DFT results

Formula, Space group, Case, observed, Functional, Mean atomic volume [Å3/atom]
Br5ClCs2Sn, #107, -, -, optB88-vdW, 35.1
zinc-blende GaSb, F-43m, -, -, SevenNet-l3i5+D3(BJ) (machine-learned potential), 27.5
GaLi2Rh, #216, -, volume 13.72 Å³/atom (diffraction), GGA-PBEsol, 12.9
fcc Ir, Fm-3m, at 2.5 GPa, Ir (Fm-3m) at ambient pressure: volume 14.15 Å³/atom (diffraction), GFN1-xTB (tight binding), 15.0
COTi2, #166, -, -, r²SCAN, 10.0
AlAs3B2, #119, -, -, PET-OMAD-S (machine-learned potential), 16.4
NbIn3, Fm-3m, -, -, GGA-PBEsol, 21.7
Ni2GeSi, Pmm2, -, -, r²SCAN, 12.1
zinc-blende AlP, F-43m, -1.5% biaxial strain in the (001) plane, -, GGA-PBEsol, 20.1
Au2S, #224, -, volume 21.09 Å³/atom (diffraction), PET-OMat-S (machine-learned potential), 25.0
CdHgSSe, #156, -, -, GGA-PBEsol, 26.9
InGaAlP3, P3m1, +2.4% uniaxial strain along [0001], -, GGA-PBEsol, 22.2
B2 CuY, -, -, -, GGA-PBE, 21.1
Ga2PSb, #115, -, -, GGA-PBEsol, 24.0
L1₁-ordered CuPt, -, -, -, MACE-MPA-0 (machine-learned potential), 14.0
SiW, #221, -, -, GGA-PBE, 14.2
Cd4SeTe3, #215, -, -, bond-order (force field), 32.3
α-BiLi, -, -, -, r²SCAN, 24.0
CuKTe, #129, -, CuKTe (P63/mmc): volume 28.57 Å³/atom (diffraction), LDA, 25.0
C2SiTa, #156, -, -, LDA, 11.9
rhombohedral Al4C3, #166, -, volume 11.42 Å³/atom (diffraction), PBE+D3(BJ), 11.3
zinc-blende BP, F-43m, +1% uniaxial strain along [111], unstrained BP (F-43m): volume 11.77 Å³/atom (diffraction), PET-OMAD-S (machine-learned potential), 11.6
Ge2STe, #160, +1.5% biaxial strain in the (0001) plane, -, rev-vdW-DF2, 24.1
zinc-blende AlAs, #216, -1.6% uniaxial strain along [001], unstrained AlAs (F-43m): volume 22.67 Å³/atom (diffraction), GFN1-xTB (tight binding), 21.6